Calculated properties

Sc2MgO4 (R3m); r2SCAN; lowest optical phonon at the zone centre (negative if imaginary) 114.8 cm⁻¹; mean electronic relative permittivity 3.804; long-wavelength refractive index (mean over directions) 1.950; birefringence (extraordinary less ordinary index) -0.062
Ti2WPd3Ge3 (Amm2); PET-OMAD-S (machine-learned potential); formation energy -0.51 eV per atom
Hg2GePbBi4 (I-4, tetragonal); r2SCAN; density 8.389 g/cm³; mean distance to the nearest neighbour 2.836 Å; lattice constant a 6.725 Å; lattice constant c 13.28 Å; mean distance from the Pb site to its 4 nearest neighbours 3.019 Å
Sr2CuPbTe4 (P2/m); optB88-vdW; density of states within about 0.2 eV of the Fermi level 0.615 states/eV per atom
ZnTi2N MAX phase; r²SCAN+SOC; volume 13.0 Å³ per atom
Al3GaPAs3 (R3m, rhombohedral); PBEsol; volume 22.2 Å³ per atom
ScNbMoGa (P4mm), -0.5% biaxial strain in the (110) plane; HSE06; calculated band gap 0.00 eV
AlNi2 (I4/mmm, tetragonal), constrained to the Pt2Al lattice; MACE-MPA-0 (machine-learned potential); lowest optical phonon at the zone centre (negative if imaginary) 77.86 cm⁻¹
Pb2MnTeO6 (Fm-3m), on the lattice of Ba2MnTeO6; r2SCAN; net magnetic moment 0.50 μB per atom
Y2S2Te (Immm); PBEsol (remark: without LO-TO splitting); highest zone-center phonon frequency 306 cm⁻¹
TiReSSe3 (P3m1); r²SCAN+D3(BJ); lowest optical phonon at the zone centre (negative if imaginary) 27.83 cm⁻¹
A15 AlMo3; r2SCAN; volume 15.2 Å³ per atom
Al3InS6 (Cm); CAM-B3LYP; calculated band gap 6.21 eV
AlCuW2 (Pmmm, orthorhombic); r²SCAN+SOC (remark: doubtful); mean Fermi velocity 4.389 10⁵ m/s
AlIn2P2As (I-4m2, tetragonal); PET-OMat-S (machine-learned potential); elastic constant C44 42.45 GPa; Poisson's ratio (Hill average) 0.275; Vickers hardness (empirical estimate) 4.948 GPa; longitudinal speed of sound in a polycrystal 4.957 km/s; transverse speed of sound in a polycrystal 2.760 km/s; elastic Debye temperature 311.6 K
SrBaSeTe (R3m, rhombohedral); PET-MAD-S 1.6 (machine-learned potential); elastic constant C44 29.39 GPa; Poisson's ratio (Hill average) 0.248; longitudinal speed of sound in a polycrystal 3.716 km/s; transverse speed of sound in a polycrystal 2.151 km/s; elastic Debye temperature 213.6 K
ZnCdAt4 (I-4), 1 + 1 superlattice; PET-MAD-S 1.6 (machine-learned potential); formation energy -0.72 eV per atom
Zn5CdSSe5 (Pm, monoclinic), constrained to the MgZn5SSe5 lattice; DD-r²SCANH; calculated smallest direct gap 2.759 eV
GaCu2LaGe (I4mm, tetragonal); PBEsol; bulk modulus 102 GPa
CO2 (R-3c, rhombohedral); LDA (remark: without LO-TO splitting); highest zone-center phonon frequency 2429 cm⁻¹ [expt.: CO2 (alpha-CO2 (cubic), Pa-3): highest zone-centre phonon = 2344 cm⁻¹ (film, 65 K, infrared transmission spectroscopy)]
NbTaAsP (Pmm2, orthorhombic); SevenNet-l3i5 (machine-learned potential); shear modulus (Hill average) 84.56 GPa; Young's modulus (Hill average) 220.3 GPa; Poisson's ratio (Hill average) 0.302; longitudinal speed of sound in a polycrystal 5.671 km/s; transverse speed of sound in a polycrystal 3.018 km/s; elastic Debye temperature 390.6 K
KBrI2 (P6_3/mmc, hexagonal); r2SCAN; mean electronic relative permittivity 3.417; long-wavelength refractive index (mean over directions) 1.848
Mo3Nb5 (Cmmm, orthorhombic); r²SCAN+SOC; volume 17.0 Å³ per atom
AlWNb2C2 (P6_3mc, hexagonal); HSE06 (remark: doubtful: it includes the strain energy of another functional's geometry); formation energy -0.47 eV per atom